| Compound | Symmetry | Method | Remark | Result | experiment |
|---|---|---|---|---|---|
| Pb2HgO3 | C2/c | HSE06 hybrid DFT | - | calculated band gap 1.87 eV | - |
| K4BaSi3O9 | Ama2 | G0W0 with spin-orbit coupling | - | calculated band gap 7.46 eV | - |
| orthorhombic LiBaUN3 | Cmcm | r2SCAN+rVV10 | - | density 7.89 g/cm³; energy above competing phases -96 meV/atom; cohesive energy 5.39 eV/atom | - |
| hexagonal Ca2PdSiC6 | P-6m2 | r2SCAN meta-GGA | - | formation energy -0.35 eV per atom | - |
| tetragonal Sr6Si2NH | P4/m | HSE06 hybrid DFT | - | calculated band gap 0.78 eV | - |
| chalcopyrite CuInS2 | I-42d | r2SCAN+rVV10 | - | volume 20.9 Å³ per atom | volume = 21.20 Å³/atom (diffraction) |
| tetragonal NaBiW2O8 | I-4 | r2SCAN meta-GGA | - | density 7.61 g/cm³; energy above competing phases -11 meV/atom; cohesive energy 5.66 eV/atom | - |
| tetragonal MgHgPb | P4mm | r2SCAN meta-GGA | - | volume 24.3 Å³ per atom | - |
| tetragonal Cd3Se | P4/mmm | r2SCAN meta-GGA | - | net magnetic moment 0.00 μB per atom | - |
| hexagonal Tl2Sb | P-62m | r2SCAN meta-GGA | - | density 9.21 g/cm³; energy above competing phases 38 meV/atom; cohesive energy 2.24 eV/atom; states at Fermi level 0.31 per eV per atom | - |
| tetragonal ordered In0.5Ga0.5Te | I4/mcm | HSE06+D3 | - | volume 27.6 Å³ per atom | - |
| rhombohedral Pb2BeO3 | R32 | r2SCAN meta-GGA | - | density 6.39 g/cm³; energy above competing phases 102 meV/atom | - |
| YFe2Al10 | Cmcm | r2SCAN meta-GGA | - | lowest optical vibration 107 cm⁻¹; highest vibration at Γ, without the longitudinal shift 433 cm⁻¹; root-mean-square frequency of the vibrations 270 cm⁻¹ | - |
| orthorhombic GeSiAsH | Pnma | HSE06 hybrid DFT | - | calculated band gap 1.77 eV | - |
| CsCl-type LuPd | - | phonons alone in PBEsol, at 300 K | - | mean free path of electrons at 300 K 10.6 nm | - |
| cubic NaNbF6 | Fm-3m | r2SCAN+rVV10 | - | density 2.67 g/cm³; cohesive energy 5.02 eV/atom | - |
| monoclinic NaAlP2O7 | P21/c | r2SCAN+rVV10 | without LO-TO splitting | highest zone-center phonon frequency 1298 cm⁻¹ | - |
| cubic TmHg2Zn | Fm-3m | r2SCAN meta-GGA | - | density 12.75 g/cm³; energy above competing phases 49 meV/atom; states at Fermi level 0.29 per eV per atom | - |
| Fe2SeS2 | Imm2 | r2SCAN+rVV10 | - | density 3.97 g/cm³; cohesive energy 4.15 eV/atom | - |
| monoclinic YTh2TaO8 | P2/c | HSE06 hybrid DFT | - | net magnetic moment 0.00 μB per atom | - |
| tetragonal Sc2In3 | P4/m | DFT-LDA | - | net magnetic moment 0.00 μB per atom | - |
| rhombohedral Zn7Al | R-3m | r2SCAN meta-GGA | - | calculated band gap 0.00 eV | - |
| LiInS2 | Cmmm | DFT (PBEsol) | - | density 3.27 g/cm³ | LiInS2 (Pna21): density = 3.44 g/cm³ (single crystal, annealed, rose-coloured) |
| Hf2Ag | I4/mmm | r2SCAN meta-GGA | - | density 12.58 g/cm³; energy above competing phases -32 meV/atom; cohesive energy 5.30 eV/atom; states at Fermi level 0.37 per eV per atom | - |